First-principles data

orthorhombic Ca₂Sr₆NiPd [Amm2] by DFT (r2SCAN) (remark: doubtful: it includes the strain energy of another functional's geometry) → energy of mixing ΔE_mix (reference states: CaSr₃Pd and CaSr₃Ni, both in space group I4mm) 0.381 meV per atom
orthorhombic In₂AlSb₃ [Imm2] by DFT (r2SCAN) → unit cell dimension a 4.552 angstrom, b 13.62 angstrom, cell parameter along the c axis 6.418 angstrom, mass density 5.189 g/cm^3, nearest-neighbor distance averaged over all atoms 2.729 angstrom, smallest interatomic separation 2.673 angstrom
monoclinic In₂Al₅As₇ [Cm], Zn incorporated on the Al sublattice (site 2 of 5), 1 in 15 by DFT (r2SCAN) → calculated largest spacing between adjacent energy levels near the Fermi level 1.638 eV, calculated HOMO-LUMO energy gap ΔE_HL 0.000 eV
NbSeSI2 [P-1], sheet, 1 layer by rVV10 → cleaving energy 0.31 J m⁻²
Ti₂ZnN MAX phase, Li incorporated on the Zn sublattice, 1 in 8 by HSEsol → N(E) within ~0.4 eV of E_F 0.374 states/eV per atom
orthorhombic CrRh₅ [Amm2] by DFT (r2SCAN) → unit cell dimension a 4.265 angstrom, b 8.058 angstrom, cell parameter along the c axis 4.652 angstrom, mass density 11.77 g/cm^3, nearest-neighbor distance averaged over all atoms 2.630 angstrom, avg. distance from Cr to its 12 NNs 2.655 angstrom
Hf3Zn3N [Fd-3m], S substituting for N, 1 in 4 by r²SCAN+SOC → N(E) within ~0.4 eV of E_F 0.534 states/eV per atom
tetragonal magnesium tin nitride(110) surface [I4̄2d], 8.5 Å film by DFT (r2SCAN) → ionization potential 5.28 eV
C15 TaV₂ [Fd3̄m], Sc incorporated on the Ta sublattice, 25% Sc by DFT-PBEsol → N(E) within ~0.4 eV of E_F 1.543 states/eV per atom
monoclinic HfZr₂S₃Se₃ [Cm] by TASK → directionally averaged hole effective mass (harmonic mean) 0.409 m_e
orthorhombic YAlN₂ [Pna2₁] by sX-LDA → calculated energy band gap 3.18 eV
BaMnAs2O8 [C2/m], (100) surface, 8.1 Å film by HISS (remark: not the ground state) → magnetization M 0.08 Bohr magnetons per atom
monoclinic lanthanum diselenide [C2/m], Sb incorporated on the Se sublattice (next to 4 La and 1 Se), 1 in 16 by r²SCAN+D3(BJ)-ATM → total spin magnetic moment of the cell 1 Bohr magnetons, maximum site-projected spin moment 0.260 Bohr magnetons
tetragonal ScTiP [P4/nmm] by DFT (r2SCAN) → unit cell dimension a 3.752 angstrom, cell parameter along the c axis 7.080 angstrom
tetradymite-type Bi₂Te₂Se [R3̄m], Hf incorporated on the Bi sublattice, 1 in 14 by DFT (LDA) → calculated largest spacing between adjacent energy levels near the Fermi level 0.520 eV, calculated HOMO-LUMO energy gap ΔE_HL 0.000 eV [experiment: undoped Bi2Te2Se (kawazulite, rhombohedral tetradymite-type, R-3m): band gap = 0.3 eV (single crystal, 295 K, infrared reflectance with Kramers-Kronig analysis)]
hexagonal Hf₆GeAs₂ [P6̄2m] by DFT-PBEsol → N(E) within ~0.2 eV of E_F 0.371 states/eV per atom, VRH shear modulus G 76.12 GPa, modulus of elasticity (Hill average) 194.7 GPa, elastic modulus C11 249.7 GPa, elastic modulus C12 103.0 GPa, elastic modulus C13 99.03 GPa